First-principles data

## BaTiO3 (Amm2), +2.4% biaxial strain in the (100) plane
revPBE results
remark: without LO-TO splitting
highest phonon wavenumber at q = 0 (without LO–TO splitting): 605 1/cm
expt.: unstrained BaTiO3 (Amm2): highest zone-centre phonon 532 cm⁻¹ (Raman scattering)

## GaInLu2O6 (P-3m1, No. 164)
DFT (PBEsol) results
remark: without LO-TO splitting
highest phonon wavenumber at q = 0 (without LO–TO splitting): 658 1/cm

## TaZrCSi (R3m, No. 160)
SevenNet-l3i5 (machine-learned potential) results
remark: without LO-TO splitting
highest phonon wavenumber at q = 0 (without LO–TO splitting): 553 1/cm

## PdPtGeSi (P4mm, No. 99)
PET-OMat-S (machine-learned potential) results
remark: without LO-TO splitting
highest phonon wavenumber at q = 0 (without LO–TO splitting): 309 1/cm